First-principles data

A neutral S vacancy in a sheet of TaS2 (36-atom cell, S-rich) was studied in optB88-vdW (remark: doubtful: it includes the strain energy of another functional's geometry), where its defect formation energy equals 2.34 eV.
Within DFT (PBEsol), an isolated sheet of InGa2Sb3Te9 is found to have a mean distance to the nearest neighbour of 2.887 Å, a height between the outermost atoms of 7.012 Å, a lattice constant a of 7.188 Å, a mean distance from In to its 6 nearest neighbours of 2.984 Å and a mean distance from Ga to its 6 nearest neighbours of 2.871 Å.
Within HSE06+D3(BJ), Ba4GeBr4 in P-43m is found to have a calculated widest gap near the Fermi level of 0.532 eV and a calculated gap between filled and empty levels of 0.532 eV.
Within DFT (PBEsol), RuFe2Ni in P4/mmm is found to have a lattice constant a of 2.981 Å, a lattice constant c of 5.199 Å, a density of 9.756 g/cm³, a mean distance to the nearest neighbour of 2.445 Å and a shortest distance between two atoms of 2.411 Å.
The (10-10) surface of CrFeTe2 in P-3m1 (d_slab = 6.9 Å) was studied in DFT (PBEsol), where its density of states within about 0.2 eV of the Fermi level equals 0.987 states/eV per atom, its spin polarisation near the Fermi level equals -50.51 % and its largest spin moment on one atom equals 2.962 μB.
Within DFT (PBE), the O(N) defect (site 1 of 3) in Zr6CN3 in R3 (substituted fraction x = 1/9) is found to have a substitution energy of -1.94 eV.
Within DFT (PBEsol), a neutral F vacancy in LiBaF3 in Pm-3m (40-atom cell, from the pure elements) is found to have a defect formation energy of 6.54 eV.
The (001) surface of rock-salt zirconium nitride in Fm-3m (d_slab = 13.7 Å) was studied in rVV10, where its work function equals 2.59 eV. In experiments on ZrN (Fm-3m), the work function is 3.9 eV.
The neutral V(N) defect (site 1 of 2) in beta-silicon nitride (42-atom host supercell) was studied in DFT (PBEsol), where its net spin moment of the cell equals 1 μB and its largest spin moment on one atom equals 0.049 μB.
Within PET-OMAD-S (machine-learned potential), the (100) surface of Ti4CN in I-4m2 (8.3 Å film) is found to have a surface energy of 1.94 J/m2.
The (100) surface of MgZnHgTe3 in Imm2 (4.5 Å film) was studied in DFT (PBE) (remark: doubtful: it includes the strain energy of another functional's geometry), where its surface energy equals 0.23 J/m2.
Within PBE+D3(BJ), the (0001) surface of Ga3NO3 in P6_3/m (d_slab = 7.8 Å) is found to have an ionization energy of 5.32 eV.
The (111) surface of gold (Au) in Im-3m (d_slab = 4.8 Å) was studied in PBE+D3(BJ), where its work function equals 5.57 eV. In the lab, Au (Fm-3m) shows a work function of 5.31 eV ((111) face).
An isolated sheet of aluminum monoselenide (AlSe) in C2/m (4-layer-thick film) was studied in r2SCAN+D3(BJ), where its mean electron mass equals 0.39 m_e.
GaAl7N8 in Cm was studied in DFT (LDA), where its lattice constant a equals 20.64 Å, its lattice constant b equals 3.102 Å, its lattice constant c equals 5.371 Å and its β of the conventional cell equals 105.1 °.
Within HSE06@PBE, w-BN in P63mc is found to have a calculated band gap of 6.59 eV. Experimentally, BN (hexagonal, P63/mmc) has a band gap of 6.0 eV (direct).
Within DFT (PBE), the (11-20) surface of K2Sn2AsSb in P3m1 (d_slab = 4.3 Å) is found to have a surface energy of 0.29 J/m2.
Within DFT (PBEsol), the neutral Ga(Al) defect (site 3 of 5) in GaAl5P6 in P1 (48-atom simulation cell, with respect to the elemental phases) is found to have a defect formation energy of 0.36 eV.
Within AM05, the (010) surface of AlGaAs2 in Cm (d_slab = 4.0 Å) is found to have an ionization energy of 5.45 eV.
The neutral Fe(Cr) defect in CrFeO3 in R-3 (40-atom simulation cell, with respect to the elemental phases) was studied in DFT (r2SCAN), where its defect formation energy equals 1.86 eV.
The Pb(Pt) defect in PtNiSi2 in P4mm (12.5% Pb doping) was studied in DFT (r2SCAN), where its lattice constant a equals 3.333 Å, its lattice constant c equals 4.904 Å, its mean distance from the doped site to its 10 nearest neighbours equals 2.801 Å and its change in volume per atom equals 4.242 %.
lithium metatitanate (Li2TiO3) in Immm was studied in r2SCANh, where its calculated widest gap near the Fermi level equals 3.377 eV and its calculated gap between filled and empty levels equals 3.377 eV.
Mg2ZnCd3O6 in Cm was studied in DFT (r2SCAN), where its volume equals 14.0 Å³/atom.
Na2BrCl in P4/mmm was studied in DFT (PBEsol), where its density equals 2.796 g/cm³, its mean distance to the nearest neighbour equals 2.881 Å, its mean distance from Br to its 6 nearest neighbours equals 2.883 Å and its mean distance from Cl to its 6 nearest neighbours equals 2.883 Å.